Simulation summary

Compound, Symmetry, System, expt., Method, Result
orthorhombic MnFe2Ni3, "Pmma, no. 51", uniaxial strain ε = +1.5% along [001], -, DFT-PBE, DOS within ~0.4 eV of E_F 1.030 states/eV per atom; spin polarisation of the electronic states near the Fermi level -9.48 %; maximum spin magnetic moment on a single atom 2.652 Bohr magnetons; energy relative to the unstrained structure 1.345 meV/atom; tension-positive uniaxial stress 2.700 GPa
tetragonal CsMnP, "P4/nmm, no. 129", magnetic moments reversed on every other (100) plane, "CsMnP (P4/nmm): ordered moment = 3.55 μB (for Mn, at 5 K, by neutron diffraction, on a powder)", DFT (LDA), DOS within ~0.4 eV of E_F 0.892 states/eV per atom; maximum spin magnetic moment on a single atom 2.425 Bohr magnetons
GaB5N5Sb, P3m1, -, -, DFT (LDA), DOS within ~0.4 eV of E_F 0.265 states/eV per atom
C14 TiMn2, -, -, -, RPBE, DOS within ~0.4 eV of E_F 1.349 states/eV per atom
hexagonal Zr2Al3C4, "P63/mmc, no. 194", uniaxial strain ε = +1% along [11-20], -, DFT-PBE, DOS within ~0.4 eV of E_F 0.114 states/eV per atom; energy relative to the unstrained structure 1.251 meV/atom; tension-positive uniaxial stress 3.453 GPa
tetragonal ZrTaF6, "I4/mmm, no. 139", -, -, DFT-PBEsol, DOS within ~0.4 eV of E_F 0.733 states/eV per atom; elastic stiffness constant C11 140.9 GPa; elastic stiffness constant C12 151.8 GPa; elastic stiffness constant C13 21.27 GPa; elastic stiffness constant C33 270.4 GPa; elastic stiffness constant C44 -4.84 GPa
monoclinic PtNi3Si4, "P21, no. 4", uniaxial strain ε = +1.5% along [001], -, DFT-PBE, DOS within ~0.4 eV of E_F 0.294 states/eV per atom; tension-positive uniaxial stress 1.679 GPa
tetragonal Pd2NBr, "P42, no. 77", -, -, DFT-PBE, DOS within ~0.4 eV of E_F 0.605 states/eV per atom
hcp Sn, "P63/mmc, no. 194", -, -, rev-vdW-DF2, DOS within ~0.4 eV of E_F 0.567 states/eV per atom
NaMo6Se8, R-3, +3% biaxial strain in the (10-10) plane, -, vdW-DF-cx, DOS within ~0.4 eV of E_F 0.509 states/eV per atom
cubic Co9S8, "Fm-3m, no. 225", "(110) biaxial strain, ε = -1.5%", -, DFT-PBEsol, DOS within ~0.4 eV of E_F 0.385 states/eV per atom; energy relative to the unstrained structure 5.219 meV/atom; half-trace of the in-plane stress tensor (compression negative) -4.216 GPa
orthorhombic TaWMo4P6, "Pmm2, no. 25", "(010) biaxial strain, ε = +0.8%", -, DFT-PBEsol, DOS within ~0.4 eV of E_F 0.415 states/eV per atom; energy relative to the unstrained structure 2.112 meV/atom; half-trace of the in-plane stress tensor (compression negative) 2.952 GPa